Simulation summary

| crystal | space group | system | method | remark | result | expt. |
|---|---|---|---|---|---|---|
| MnWO4 | P2/c | spins alternating (001) planes | GGA-PBEsol | - | largest spin moment on one atom 4.235 μB; energy relative to the ferromagnetic start -56.56 meV per Mn atom | MnWO4 (wolframite, monoclinic P2/c): ordered moment 4.5 μB (for Mn, 9 K, neutron diffraction) |
| Co2Fe2Ru2O9 | P-3c1 | - | PBE+U | - | largest spin moment on one atom 4.220 μB | - |
| CoVS2Br2 | - | sheet, +0.75% biaxial strain in its plane | HSEsol | - | largest spin moment on one atom 1.921 μB | - |
| Gd2RuAgO6 | P21/c | - | PBE+U | - | largest spin moment on one atom 6.840 μB | - |
| Pb2FeBiO6 | Fm-3m | - | GGA-PBEsol | not the ground state | largest spin moment on one atom 2.342 μB | - |
| BaSrMn2O6 | Fm-3m | - | GGA-PBE | not the ground state | largest spin moment on one atom 2.486 μB | - |
| Ba2TiVS6 | P-3m1 | +1% biaxial strain in the (0001) plane | GGA-PBEsol | - | largest spin moment on one atom 0.242 μB | - |
| InCrBr3 | P21/c | -1.5% biaxial strain in the (001) plane | r²SCAN+rVV10 | - | largest spin moment on one atom 3.783 μB | - |
| AuFeOS | R3m | - | rev-vdW-DF2 | - | largest spin moment on one atom 1.695 μB | - |
| Li5NiOF5 | P4/mmm | - | PBE+U | - | largest spin moment on one atom 1.760 μB | - |
| rock-salt MnTe | Fm-3m | - | HSE | not the ground state | largest spin moment on one atom 4.527 μB | MnTe (NiAs type, P63/mmc): ordered moment 5 μB (for Mn) |
| LiNiSiO4 | Imma | - | PBE+U | - | largest spin moment on one atom 1.220 μB | - |
| Rb2MnF6 | Fm-3m | - | r²SCAN | - | largest spin moment on one atom 2.787 μB | - |
| Nb2TiVS8 | Cm | - | HSE | - | largest spin moment on one atom 1.549 μB | - |
| V3Cr2Ga6 | Pmmn | - | GGA-PBE | - | largest spin moment on one atom 1.070 μB | - |
| CrRbO2 | R-3m | at 10 GPa | HSE03 | - | largest spin moment on one atom 2.453 μB | - |
| CdMnO2 | R-3m | -2.4% biaxial strain in the (0001) plane | r²SCAN | - | largest spin moment on one atom 4.491 μB | - |
| CdCoF4 | Cmmm | +3% shear strain between [001] and [100] | GGA-PBEsol | - | largest spin moment on one atom 2.616 μB; energy relative to the unstrained cell 1.458 meV/atom; shear stress 1.075 GPa | - |
| MgMnF4 | Cmmm | +3% uniaxial strain along [010], other dimensions held | GGA-PBE | - | largest spin moment on one atom 4.484 μB; energy relative to the unstrained cell 4.146 meV/atom; uniaxial stress, positive in tension 4.164 GPa | - |
| MnCdTe2 | R3m | at 1 GPa | DFT-LDA | not the ground state | largest spin moment on one atom 4.715 μB | - |
| BiMnO2S | P4mm | - | HSEsol | - | largest spin moment on one atom 3.359 μB | - |
| Co2HfO5 | Cmcm | - | r²SCAN | - | largest spin moment on one atom 3.020 μB | - |
| Cs2MoTlF6 | Fm-3m | - | HSE | - | largest spin moment on one atom 1.757 μB | - |
| Hf9MoMn3P | P63/mmc | - | GGA-PBE | - | largest spin moment on one atom 1.110 μB | - |
| Eu2SnO4 | P42/ncm | - | PBE+U | - | largest spin moment on one atom 6.730 μB | - |
| TaV2MoO6 | R3 | - | r²SCAN | - | largest spin moment on one atom 2.121 μB | - |
| Pb4Fe6O13 | Fmm2 | - | PBE+U | - | largest spin moment on one atom 4.190 μB | - |
| BaMnO3 | P63mc | -0.75% biaxial strain in the (0001) plane | WC | - | largest spin moment on one atom 2.690 μB | unstrained BaMnO3 (P63/mmc): ordered moment 1.31 μB (for Mn, 1.7 K, neutron powder diffraction) |
| MgFeB3O7 | Cmme | - | PBE+U | - | largest spin moment on one atom 4.300 μB | - |
| ordered CrI0.5Br2.5 | - | two-dimensional crystal, +2% biaxial strain in its plane | HSEsol | - | largest spin moment on one atom 3.123 μB | - |
| Hf3Ni7C2 | P63/mmc | - | GGA-PBE | - | largest spin moment on one atom 0.000 μB | - |
| CaRuO2S | P4/mmm | on the lattice of SrRuO2S | r²SCAN | doubtful | largest spin moment on one atom 0.678 μB | - |